At the GGA-PBEsol level, rhombohedral BeCd6Te7 (R3) (fixed BeHg6Te7 cell) shows a computed Eg (direct) of 0.913 eV.
According to HSE06+D3(BJ), Hf4ZrTiS2Se10 (P1) (+1% biaxial strain in the (001) plane) has a computed Eg (direct) of 1.076 eV.
At the GGA-PBEsol level, rhombohedral SrAsH (R3m) ((0001) biaxial strain, ε = -0.75%) shows a computed Eg (direct) of 1.437 eV.
According to HSE, trigonal RbInBiH (P3m1) (fixed CsInBiH cell) has a computed Eg (direct) of 0.341 eV.
According to MS-B86bl, tetragonal CsRbBa2P2 (P-4m2) has a computed Eg (direct) of 1.362 eV.
At the DD-RSH-CAM level, trigonal CoC6N6H3 (cobalticyanic acid) (P-31m) shows a computed Eg (direct) of 9.686 eV.
At the B3PW91 level, orthorhombic BeHg3SeTe3 (Amm2) shows a computed Eg (direct) of 0.841 eV and an optical transition energy (median) of 4.313 eV.
At the DD-r²SCANH level, rhombohedral Ca3Sc4O9 (R3) shows a computed Eg (direct) of 6.663 eV.
At the HISS level, C9H3BCl4F2N2 (P-1) (at 3 GPa) shows a computed Eg (direct) of 2.224 eV and a hole effective mass (harmonic mean over directions) of 1.986 m_0.
According to LDA, orthorhombic AgScTeS (I212121) has a computed Eg (direct) of 1.355 eV.
Measurements on TeO2 (alpha-TeO2 (paratellurite), P41212) find a smallest direct gap of 3.79 eV (powder, diffuse reflectance spectroscopy). At the DD-r²SCANH level, monoclinic TeO2 (tellurium(IV) oxide) (C2/c) shows a computed Eg (direct) of 5.590 eV.
According to LDA (VWN), monoclinic PbHgS2 (P21/m) has a computed Eg (direct) of 0.601 eV.